{"compound": "rhombohedral KBO2", "space_group": "R-3c, No. 167", "method": "MS2", "formation energy [eV atom⁻¹]": -2.33, "measured": "formation enthalpy -981.6 kJ/mol (298.15 K)"}
{"compound": "L12 FePd3", "space_group": "Pm-3m, No. 221", "method": "BEEF-vdW, with its ensemble's spread", "formation energy [eV atom⁻¹]": -0.11, "measured": "formation enthalpy -63.99 kJ/mol (high-temperature direct synthesis calorimetry)"}
{"compound": "A15 Cr3Si", "method": "r2SCANh", "computed energy band gap [eV]": 0.00, "measured": "band gap 0 eV (A15, metallic, no gap)"}
{"compound": "tetragonal BaCuSeF", "space_group": "P4/nmm, No. 129", "system": "at the r2SCAN geometry", "method": "DD-r2SCANH with spin-orbit coupling", "computed smallest direct band-gap energy Eg,dir [eV]": 2.94, "measured": "band gap 3.0 eV (optical measurement)"}
{"compound": "L12 LaPd3", "method": "r2SCANh", "formation energy [eV atom⁻¹]": -0.91}
{"compound": "monoclinic Rb3Ta2AsS11", "space_group": "Cc, No. 9", "method": "MS2", "formation energy [eV atom⁻¹]": -0.92}
{"compound": "cubic CaFe4Sb12", "space_group": "Im-3, No. 204", "method": "BLYP", "site-resolved spin magnetic moment of Fe [Bohr magnetons]": 0.96}
{"compound": "hexagonal Cs2W3O9(TeO3)", "space_group": "P6_3, No. 173", "method": "rev-vdW-DF2", "isotropic modulus of rigidity [GPa]": 31.7, "effective isotropic Young modulus Y [GPa]": 80.5, "ν_iso": 0.268, "C11 [GPa]": 159, "C12 [GPa]": 60.2, "C13 [GPa]": 30.6}
{"compound": "rhombohedral Bi", "space_group": "R-3m, No. 166", "method": "optB88-vdW", "isotropic modulus of rigidity [GPa]": 14.8, "effective isotropic Young modulus Y [GPa]": 38.7, "ν_iso": 0.305, "C11 [GPa]": 72.0, "C12 [GPa]": 23.4, "C13 [GPa]": 22.8, "measured": "shear modulus 12 GPa, Young's modulus 32 GPa (rhombohedral), Poisson's ratio 0.33 (isotropic), C11 62.8 GPa (single crystal, 298 K), C12 24.9 GPa (trigonal, single crystal, 298 K, adiabatic), C13 24.7 GPa (trigonal, single crystal, 298 K, adiabatic)"}
{"compound": "orthorhombic CaZn2", "space_group": "Imma, No. 74", "method": "r2SCAN+D4", "isotropic modulus of rigidity [GPa]": 27.7, "effective isotropic Young modulus Y [GPa]": 70.5, "ν_iso": 0.273, "C11 [GPa]": 120, "C12 [GPa]": 14.8, "C13 [GPa]": 37.6}
{"compound": "phenakite-type Li2BeF4", "method": "revPBE+D3", "formation energy [eV atom⁻¹]": -3.03, "measured": "formation enthalpy -544.25 kcal/mol (298 K)"}
{"compound": "c-Zr3N4", "space_group": "I-43d", "method": "r2SCAN+rVV10", "cell volume per atom [A^3/atom]": 11.0, "measured": "volume 10.94 Å³/atom (diffraction)"}
{"compound": "monazite CePO4", "method": "GGA-PBEsol", "magnetic moment per atom [μB/atom]": 0.17}
{"compound": "cubic Hf3N4", "method": "r2SCANh", "lattice constant a [Å]": 6.700, "measured": "a = 6.702 Å (powder)"}
{"compound": "tetragonal Ti2Ag", "space_group": "I4/mmm, No. 139", "method": "revTPSS", "formation energy [eV atom⁻¹]": -0.06, "measured": "formation enthalpy -6.901 kJ/mol (powder, direct synthesis calorimetry)"}
{"compound": "stibnite Sb2S3", "space_group": "Pnma, No. 62", "method": "optB86b-vdW", "computed energy band gap [eV]": 1.25, "measured": "band gap 1.7 eV (orthorhombic stibnite, single crystal, optical absorption)"}